Calculated properties

r2SCAN gives Sr5BaAs3 (Cm) a computed E_g of 0.00 eV.
r2SCAN predicts that InHf3N5 (P63/mmc) has a computed E_g of 1.69 eV.
G0W0 with spin-orbit coupling gives SnZrSe3 (Pnma) a computed E_g of 1.56 eV. Measurements on it find a band gap of 1.0 eV (orthorhombic needle-like phase, single crystal, 300 K, spectroscopic ellipsometry).
r2SCAN gives OsTlO3 (R-3) a computed E_g of 1.17 eV.
r2SCAN gives CrTaN2 (R-3m) a computed E_g of 0.00 eV.
r2SCAN gives Al3MgGeN5 (Pmn2_1) (nonmagnetic calculation) a computed E_g of 1.21 eV.
r2SCAN+rVV10 predicts that Pt2ScInTe5 (P-3m1) has a computed E_g of 0.00 eV.
HSE06 gives AcInSe2 (I41/amd) a computed E_g of 0.70 eV.
HSE06 predicts that ScY3P4 (C2/m) has a computed E_g of 0.00 eV.
r2SCAN gives Al6CuNiLa2 (I4_1md) a computed E_g of 0.00 eV.
HSE06 predicts that TcOsSrNaO6 (R3) has a computed E_g of 1.96 eV.
HSE06 predicts that gallium trichloride (R-3c) has a computed E_g of 3.00 eV.
HSE06 predicts that BiCsSe2 (R-3m) has a computed E_g of 1.67 eV.
HSE06 gives NaOsSiO5 (C2/c) a computed E_g of 2.31 eV.
HSE06 predicts that TeSeO4 (Ima2) has a computed E_g of 4.19 eV.
r2SCAN predicts that Mn3Zn (Cmcm) has a computed E_g of 0.00 eV.